Calculated properties

ordered SnS<sub>1.5</sub>Se<sub>0.5</sub> [Cm], two-dimensional crystal, 1 layer by HSE06 → theoretical direct gap E<sub>g</sub>,dir 1.889 eV
ordered ReMoS<sub>2.5</sub>Se<sub>1.5</sub> [Pm] by BLYP → theoretical energy gap 0.00 eV
ordered Hf<sub>0.75</sub>Zr<sub>0.25</sub>O<sub>2</sub> [I-42m] by HSE06 → theoretical energy gap 6.13 eV
ordered Ta<sub>0.5</sub>Nb<sub>0.5</sub>As<sub>0.5</sub>P<sub>0.5</sub> [Imm2] by r²SCAN → average DOS within approximately ±0.2 eV of the Fermi level 0.158 states/eV per atom
manganese monoxide (MnO), slab cut parallel to the (001) plane, about 11 Å thick, with Co for the outermost Mn by PBEsol → average DOS within approximately ±0.2 eV of the Fermi level 0.721 states/eV per atom, spin polarization near E<sub>F</sub> -29.58 %, maximum atom-resolved spin moment 4.163 μ_B
strontium tungsten oxide (SrWO<sub>4</sub>) [I4<sub>1</sub>/amd], vanadium on the W site, 25% V by PBE → theoretical maximum gap around the Fermi energy 3.721 eV, theoretical ε(lowest unoccupied) − ε(highest occupied) 0.130 eV
zinc-blende SiGe [F-43m] by LDA → volume 20.6 Å^3/atom
Cu<sub>4</sub>SrAs<sub>2</sub> [R-3m], K on the Sr site, 1 in 4 by PBEsol → ΔE<sub>sub</sub> 1.50 eV
PtTe2 [P-3m1], As substituting for Te, 1 in 18 by optB88-vdW (remark: doubtful: it includes the strain energy of another functional's geometry) → ΔE<sub>sub</sub> 0.27 eV
boron nitride (BN) [P-6m2] by PET-MAD-S 1.6 (machine-learned potential) (remark: doubtful: it includes the strain energy of another functional's geometry) → heat of formation -1.41 eV atom⁻¹ [observed: BN (hexagonal, P63/mmc): formation enthalpy = -254.4 kJ/mol (298 K)]
Zn4Te2SeS [P-42m] by PBEsol+D3(BJ) → theoretical energy gap 1.10 eV
ordered TaPtS<sub>3</sub>Te<sub>0.5</sub>Se<sub>0.5</sub>, two-dimensional crystal by revPBE → average DOS within approximately ±0.4 eV of the Fermi level 0.428 states/eV per atom
Pb<sub>3</sub>La<sub>4</sub> [I-43d] by r²SCAN → unit cell dimension a 9.924 Å [observed: a = 9.819 Å (diffraction)]
Nb<sub>3</sub>CP<sub>2</sub> [R32], Se on the P site, 1 in 8 by PBEsol (remark: doubtful) → average DOS within approximately ±0.4 eV of the Fermi level 0.528 states/eV per atom
VNb<sub>4</sub>TaN<sub>6</sub> [P-6] by PBEsol → theoretical energy gap 0.00 eV
RhAsI [P3m1], sheet, 2 layers by PBE+D3(BJ) → average DOS within approximately ±0.2 eV of the Fermi level 0.585 states/eV per atom
orthorhombic CsPbBr3 [Pnma] by PET-OMAD-S (machine-learned potential) → volume 36.6 Å^3/atom [observed: volume = 39.66 Å³/atom (293 K, diffraction)]
Ba<sub>2</sub>Te<sub>3</sub> [I4<sub>1</sub>md] by HSE06 → theoretical direct gap E<sub>g</sub>,dir 0.775 eV
rhombohedral nickel subsulphide by r²SCAN → average DOS within approximately ±0.2 eV of the Fermi level 0.397 states/eV per atom
FeCo, slab cut parallel to the (11-20) plane, about 9 Å thick, with Ti for the outermost Fe by r2SCAN+rVV10 (remark: doubtful) → theoretical energy gap 0.00 eV
ordered Zr<sub>0.5</sub>Ti<sub>0.5</sub>O<sub>2</sub> [Pmn2<sub>1</sub>], (100)-oriented surface, 3.9 Å film by r²SCAN → EA 3.19 eV
MoTaN<sub>2</sub> [P-3m1], (10-10)-oriented surface, 4.9 Å film by PBE → electron work function 4.65 eV
In<sub>2</sub>Sc<sub>2</sub>YN<sub>5</sub> [C2/m], (100)-oriented surface, 14.0 Å film by PBE → electron work function 4.74 eV
Sb6SeTe8 [P1], neutral Sb vacancy (site 1 of 6), 30-atom cell by HSE06 → theoretical maximum gap around the Fermi energy 0.663 eV, theoretical ε(lowest unoccupied) − ε(highest occupied) 0.000 eV
Zn2Al3 [Immm], (001) surface, 21.2 Å film by optB88-vdW (remark: doubtful: it includes the strain energy of another functional's geometry) → surface energy per unit area 0.85 J/m2
PtSrGe<sub>3</sub> [I4mm], (100)-oriented surface, 4.5 Å film by PBEsol → average distance from each atom to its closest neighbor 2.647 Å, film thickness measured between the outermost atomic centers 3.036 Å, minimum nearest-neighbour distance 2.481 Å
NbTa<sub>2</sub>Ge<sub>6</sub> [C222], (001)-oriented surface, 20.3 Å film by SCAN → average DOS within approximately ±0.2 eV of the Fermi level 0.551 states/eV per atom
In<sub>3</sub>Sc<sub>4</sub>N<sub>7</sub> [R-3m] by MACE-MPA-0 (machine-learned potential) → bulk modulus B<sub>0</sub> 173 GPa
CsCl-type RuSi [Pm-3m], (110) surface, 8.2 Å film by optB88-vdW (remark: doubtful) → average DOS within approximately ±0.2 eV of the Fermi level 0.456 states/eV per atom
titanium monosilicide (TiSi) [Cmmm] by BLYP → average DOS within approximately ±0.2 eV of the Fermi level 0.535 states/eV per atom
cubic Ag2O [Pn-3m], (111) surface, 10.9 Å film by RPBE → E<sub>vac</sub> − E<sub>VBM</sub> 4.76 eV
ZrNbO<sub>4</sub> [P-4m2], Sc on the Nb site, under -2.4% of biaxial strain in the (001) plane, 1 in 4 by PBEsol → ΔE<sub>sub</sub> -4.32 eV